{"compound": "cubic diamond (carbon)", "method": "SCAN", "volume [Å³/atom]": 5.6, "measured": "volume = 5.67 Å³/atom (diffraction)"}
{"compound": "HfTiN2", "space_group": "P4/mmm", "system": "+3% biaxial strain in the (001) plane", "method": "GGA-PBEsol", "volume [Å³/atom]": 11.0}
{"compound": "KZn2BO3Cl2", "space_group": "R32", "system": "+1.6% biaxial strain in the (0001) plane", "method": "PET-OMat-S (machine-learned potential)", "volume [Å³/atom]": 21.8}
{"compound": "ScTi₆Mo", "space_group": "P6̄m2", "method": "GGA-PBE", "volume [Å³/atom]": 17.7}
{"compound": "Ag2Ga", "space_group": "P-62m", "system": "at 6 GPa", "method": "DFT-LDA", "volume [Å³/atom]": 15.2}
{"compound": "Sr₂ScNbO₆", "space_group": "P4/mmm", "method": "GGA-PBEsol", "volume [Å³/atom]": 13.2}
{"compound": "EuGa₃Al", "space_group": "I4mm", "system": "+1.6% uniaxial deformation along [001]", "method": "SevenNet-0 (machine-learned potential)", "volume [Å³/atom]": 21.1}
{"compound": "Sn₂S₃Se", "space_group": "P2₁/m", "method": "PBE+D3(BJ)", "volume [Å³/atom]": 23.2}